Calculated properties

With rVV10, we obtain for Hf2PdTe3Se3 (R3, No. 146) (remark: doubtful: the gap is so narrow that the bands may be crossed or inverted) a calculated lowest direct bandgap of 0.427 eV.
In experiments on unstrained MgSiP2 (chalcopyrite, I-42d), the band gap is 2.34 eV (UV-vis-NIR transmittance). With hybrid DFT (HSE06), we obtain for chalcopyrite MgSiP2 (I-42d, No. 122) (+3% uniaxial deformation along [100]) a calculated lowest direct bandgap of 1.877 eV.
Calculations on Mg2CdZnO4 (P-4m2, No. 115) (+0.5% uniaxial deformation along [001]) with hybrid DFT (HSE06) yield a calculated lowest direct bandgap of 2.918 eV.
In the lab, unstrained AgGaTe2 (chalcopyrite, I-42d) shows a band gap of 1.31 eV (300 K, direct). Calculations on AgGaTe2 (I-42d) (-1.5% biaxial strain in the (110) plane) with DFT (r2SCAN) yield a calculated lowest direct bandgap of 0.813 eV.
Calculations on Zr3SSe5 (P3m1, No. 156) (at 2 gigapascals) with GW (G0W0 from HSE06) yield a calculated lowest direct bandgap of 1.767 eV.
Calculations on Ga6NP5 (Pmm2, No. 25) with evGW0@PBEsol yield a calculated lowest direct bandgap of 0.963 eV.
Calculations on BeCu2SnSeS3 (P1) with hybrid DFT (HSE06) yield a calculated lowest direct bandgap of 1.681 eV.
Calculations on Rb4H4TeSSe2 (Cm) with optPBE-vdW yield a calculated lowest direct bandgap of 2.591 eV.
Calculations on GaAl2P3 (P3m1) (+2% uniaxial strain along [0001]) with HSE06@PBE yield a calculated lowest direct bandgap of 2.979 eV.
With GW (G0W0 from r²SCAN), we obtain for MgCd2WN4 (I-42m, No. 121) a calculated lowest direct bandgap of 3.112 eV.
In experiments on Bi2OS2 (P4/nmm), the optical gap is 0.99 eV (from a Tauc plot that assumes a direct transition, at an unstated temperature, by diffuse reflectance, on a powder). Calculations on Bi2OS2 (P4/nmm, No. 129) (shear strain of +2.25% between the [001] and [100] directions) with HSE06+D3 yield a calculated lowest direct bandgap of 1.202 eV, a strain energy per atom of 0.318 meV per atom and a shearing stress (τ) of 0.249 GPa.
Measurements on unstrained Bi2Te2S (R-3m) find a band gap of 0.22 eV (polycrystal, from the Seebeck coefficient against temperature). Calculations on tetradymite (Bi2Te2S) (-2% uniaxial deformation along [11-20]) with DD-r²SCANH+SOC yield a calculated lowest direct bandgap of 0.210 eV.
With GW (G0W0 from HSE06), we obtain for BaZrAs2O8 (C2/m, No. 12) a calculated lowest direct bandgap of 7.236 eV.
Calculations on Zn7S3SeTe3 (R3m, No. 160) with DFT (r2SCAN) yield a calculated lowest direct bandgap of 0.781 eV.
With hybrid DFT (HSE06), we obtain for KYSe2 (R3m, No. 160) a calculated lowest direct bandgap of 3.777 eV.
Calculations on LaCu4In (F-43m) with r²SCAN+D3(BJ) (remark: doubtful: the gap is so narrow that the bands may be crossed or inverted) yield a calculated lowest direct bandgap of 0.655 eV.
Experiment gives unstrained CdSe (P63mc) a band gap of 1.7 eV (300 K). Calculations on cadmoselite (CdSe) (+1% uniaxial deformation along [1-100]) with DFT (r2SCAN) yield a calculated lowest direct bandgap of 1.063 eV.
With TPSS, we obtain for AgZnNO4 (I-4, No. 82) a calculated lowest direct bandgap of 2.206 eV.
With r²SCAN+D3(BJ), we obtain for AlS (P63/mmc, No. 194) (in the GaS lattice) a calculated lowest direct bandgap of 2.673 eV.
In the lab, SnO2 (P42/mnm) shows a band gap of 3.5 eV (n-type electrode). Calculations on SnO2 (I-42d, No. 122) with AM05 yield a calculated lowest direct bandgap of 2.610 eV.
When BeTe (F-43m) is measured, the smallest direct gap is 4.2 eV. With LDA (VWN), we obtain for BeTe (P-3m1, No. 164) a calculated lowest direct bandgap of 2.587 eV.
With DD-RSH-CAM+SOC, we obtain for Cs2TaOF5 (I4mm, No. 107) a calculated lowest direct bandgap of 10.46 eV.
With hybrid DFT (HSE06), we obtain for Rb2Li2ZnCdSe4 (C222, No. 21) (in the Rb2Li2MgZnSe4 lattice) a calculated lowest direct bandgap of 2.752 eV.
Calculations on RbBrF6 (R-3m, No. 166) (biaxially strained by +3% in the (10-10) plane) with DFT-PBEsol yield a calculated lowest direct bandgap of 4.043 eV.
Measurements on unstrained MgGeO3 (Pbca) find an optical gap of 5.68 eV (polycrystal, 295 K, diffuse reflectance). With HSE06+D3, we obtain for MgGeO3 (P21/m, No. 11) (biaxially strained by +2.4% in the (001) plane) a calculated lowest direct bandgap of 5.126 eV, a strain energy per atom of 10.73 meV per atom and a mean in-plane stress (negative in compression) of 6.049 GPa.
Calculations on Al2InGaN4 (Amm2, No. 38) with HSE12s+SOC yield a calculated lowest direct bandgap of 3.171 eV.
Experimentally, unstrained LiTaO3 (R3c) has a smallest direct gap of 4.9 eV (298 K). With hybrid DFT (HSE06), we obtain for ferroelectric LiTaO3 (R3c, No. 161) (ε_biax = +4.5% in the (0001) plane, all other strains zero) a calculated lowest direct bandgap of 5.093 eV.
With hybrid DFT (HSE06), we obtain for Na2Au2SnPbO4 (C2) a calculated lowest direct bandgap of 1.776 eV.
Calculations on Ga2BN2P (Imm2) (+2% uniaxial strain along [001]) with N12 yield a calculated lowest direct bandgap of 1.449 eV.
With DD-RSH-CAM, we obtain for Y2TeSeF2 (C2/m, No. 12) (biaxially strained by -0.5% in the (010) plane) a calculated lowest direct bandgap of 2.100 eV.
Calculations on Li3BiSe3S (Cm) with RS-DDH yield a calculated lowest direct bandgap of 1.764 eV.
Calculations on Pb2Zn3S3Se2 (R3m, No. 160) with DFT (r2SCAN) yield a calculated lowest direct bandgap of 1.287 eV.